Crystal; Symmetry; Case; Theory; Result; measured
rock-salt europium(II) oxide; -; -; r²SCAN; average volume per atom 16.1 Å3/atom; volume = 17.01 Å³/atom (diffraction)
MgZn2O3; Imm2; gap: name QSGW with the vertex gap 4.802 direct_gap 4.802, wavelength: 222; Independent particles on r²SCAN's bands; "absorption onset (α = 1 μm⁻¹) 4.83 eV; index of refraction n(λ → ∞) at the independent-particle level 1.74"; -
LiMnO4Si; Imma, no. 74; -; r²SCAN; "calculated density 4.03 g/cc; decomposition energy (negative if stable) 72 meV per atom; E_coh per atom 5.47 eV per atom"; -
lanthanum nickel manganese oxide; Fm-3m, no. 225; -; r²SCAN; "calculated density 7.10 g/cc; decomposition energy (negative if stable) 29 meV per atom; E_coh per atom 6.09 eV per atom"; -